V12Al3Ge (space group Pmmm) by rMS-RPBEl → density of states within about 0.4 eV of the Fermi level 1.302 states/eV per atom
Ag2 Ca3 Zn1(101) surface (space group P4/mmm, #123), film 13.8 angstroms in thickness by rev-vdW-DF2 → work function 3.3 eV
alpha-LaB₃O₆, Al-for-B substitution (3-fold site), 1 out of 12 by HISS (remark: doubtful: the cell isn't fully relaxed) → calculated widest gap near the Fermi level 8.250 eV, calculated gap between filled and empty levels 8.250 eV
Ag1 Cu1 Sn1 (space group F4̄3m, #216) by r2SCAN → density of states within about 0.4 eV of the Fermi level 0.355 states/eV per atom
ScAgGa, (100) film, about 9 Å thick ({11-20} on the underlying hexagonal axes), with Mg for the outermost Ag by r2SCAN → density of states within about 0.2 eV of the Fermi level 0.789 states/eV per atom
Zn6S5Se (space group C2), (100) surface, 11.5 Å film by r2SCAN+SOC (remark: doubtful: it includes the strain energy of another functional's geometry) → surface energy 0.5 J/m2
SrIrO4 (space group C2/c), (001) surface, 7.6 Å film by MACE-MPA-0 (machine-learned potential) → surface energy 0.4 J/m2
Ca4 Pb1 Te5(110) surface (space group I4/mmm, #139), film 9.5 angstroms in thickness by PBEsol → surface energy 0.3 J/m2
In3 Mg1 Pd3 (space group R3̄m, #166) by MGGAC → density of states within about 0.4 eV of the Fermi level 0.386 states/eV per atom
Pt4NiCuAl9 (space group Cm), neutral Al vacancy (site 8 of 9), 45-atom cell, from the pure elements by r2SCAN (remark: doubtful) → formation energy 2.1 eV
TiSi2C3 (space group Imm2), Al substituting for Si, 1 in 10 by PET-OMat-S (machine-learned potential) → substitution energy 1.2 eV
C5 Mo2 Si3 (space group Imm2, #44) by MACE-MPA-0 (machine-learned potential) → bulk modulus 160 GPa
Hg1 S1(100) surface (space group Pmn2₁, #31), film 9.6 angstroms in thickness by r2SCAN → calculated smallest direct gap 0.589 eV [measured: bulk Hg1 S1 (P3221): band gap = 2.0 eV]
As1 Pd1 S1 (space group P2₁3, #198), P-for-S substitution, 1 out of 8 by HSE03 → density of states within about 0.4 eV of the Fermi level 0.362 states/eV per atom
As2 Cu3 La3 Mg3 P4 (space group Cm, #8) by vdW-DF2 → hole mass (harmonic mean over directions) 0.414 m_e
UAs2 (space group Pnma), (010) surface, 3.8 Å film by PBEsol → calculated band gap 0.5 eV [measured: bulk UAs2 (P4/nmm): band gap = 0 eV (a metal, no gap)]